At the HSE06 level, the cadmium oxide CdO (Fm$\bar{3}$m, No. 225) (+1.6% biaxial strain in the (001) plane) shows a volume of 13.2 Å^3/atom. Experimentally, unstrained CdO (Fm-3m) has a volume of 12.95 Å³/atom (diffraction).
According to HSE06, NaICl$_6$ (R$\bar{3}$, No. 148) has a calculated smallest valence-to-conduction band gap at the same k-point of 3.438 eV, a G$_H$ of 4.54 GPa, an E$_{VRH}$ of 11.57 GPa, a C$_{11}$ of 13.46 GPa, a C$_{12}$ of 3.89 GPa and a C$_{13}$ of 6.17 GPa.
At the r²SCAN+D3(BJ) level, the lanthanum yttrium copper oxide La$_2$YCuO$_6$ (P2/m, No. 10) shows a mean high-frequency relative permittivity of 5.299 and an orientationally averaged refractive index in the long-wavelength limit of 2.302.
According to HSE06, Hg3SSe2 (P3m1) has a calculated band-gap energy of 0.00 eV.
According to HSE06, the Y-Zn-Al compound Y$_2$ZnAl (P4/mmm, No. 123) (remark: doubtful: it includes the strain energy of another functional's geometry) has a structural energy difference relative to the Fm$\bar{3}$m form of 2.25 meV/atom.
According to r²SCAN+D3(BJ), CClF$_3$ (Cmc2$_1$, No. 36) (at 6 GPa) (remark: without LO-TO splitting) has a maximum zone-center phonon frequency (no LO-TO splitting) of 1173 1/cm.
At the r2SCAN level, SnSi3 (P-3m1) (at 4.5 GPa) shows a calculated band-gap energy of 0.00 eV.
According to r²SCAN+D4+SOC, Mg2HgZn2Se5 (I-4m2) has a calculated band-gap energy of 1.36 eV.
At the PET-OMAD-S (machine-learned potential) level, InGaPBi (P222$_1$, No. 17) shows a ΔH$_f$ of -0.03 eV/atom.
At the PBEsol level, the cadmium lanthanum oxide CdLa$_3$O (Pm$\bar{3}$m, No. 221) shows a softest optical mode frequency at q = 0 (negative if unstable) of 68.76 1/cm.
According to PBEsol, rhombohedral Ni$_3$Se$_2$ (R32, No. 155) has a basal-plane ρ$_e$-ph at 300 K of 14.28 uOhm cm, a c-axis electron-phonon resistivity at 300 K of 15.69 uOhm cm, an electron-phonon interaction constant lambda of 0.136 and an electron mean free path at 300 K of 13.39 nm.
According to PBEsol, InGa2BSb4 (Pm) has a bulk modulus B$_0$ of 55 GPa.